First-principles data

Within isotropic Eliashberg theory in r2SCAN, yttrium aluminum silicide (Y₃Al₅Si) (P6̄2m) (spin-orbit: if heavy) is found to have a superconducting temperature by isotropic Eliashberg theory in r2SCAN, with any correction for spin-orbit coupling of 0.0 K.
Within r2SCAN+U, tungsten oxide (WO₃) (P2₁/c) is found to have a formation energy of -2.2 eV per atom. As measured, WO3 (yellow, P21/c) has a formation enthalpy of -840 kJ/mol (298 K).
L10 NiCu (P4/mmm) was studied in DFT-r2SCAN, where its formation energy equals 0.1 eV per atom.
Within r2SCAN+rVV10, MgAgSb (I-4c2) (temperature: 300) is found to have a lattice thermal conductivity along c at 300 K by the Boltzmann equation in r2SCAN of 0.57 W/(m K). Experimentally, MgAgSb (I-4c2) has a thermal conductivity of 0.85 W/(m K) (300 K, less the electrons' part, fit to measured lattice thermal conductivity).
lithium selenide (LiSe) (C2/m) was studied in r2SCAN+D4, where its volume equals 22 Å³ per atom.
LiScIrSb (F-43m) was studied in DFT-r2SCAN, where its volume equals 16 Å³ per atom.
barium niobium oxide (Ba₃Nb₄O₁₂) (Im3̄m) was studied in DFT-r2SCAN, where its density equals 6.09 g/cm³, its energy above competing phases equals 11 meV/atom, its cohesive energy equals 6.58 eV/atom and its states at Fermi level equals 0.20 per eV per atom.
lithium lanthanum iodide (Li₃LaI₆) (C2/m) was studied in DFT-HSE06, where its calculated band gap equals 4.1 eV.
corundum-type V₂O₃ (double counting: following, bands: r2scan, kelvin: 600) was studied in r2SCAN+DMFT at 600 K, paramagnetic, with an assumed rate for phonons, where its resistivity at 600 K by DMFT equals 355 μΩ cm.
Sc₆VB₈N₃ (P3̄m1) was studied in DFT-r2SCAN, where its magnetic moment equals 0.0 μB per atom.
Within MPB, on r2SCAN with the gap of HSE06, AgAlP₂S₆ (P3̄1c) is found to have a shortest wavelength at which a waveguide's dispersion is anomalous of 653 nm.
Within r2SCAN's bands fitted to HSE06's (with spin-orbit coupling), Te2Se (P21/c) (temperature: 300, bands: hse06, carriers: holes, doping: 19) is found to have a band gap of the bands used, in HSE06 with spin-orbit coupling of 1.15 eV.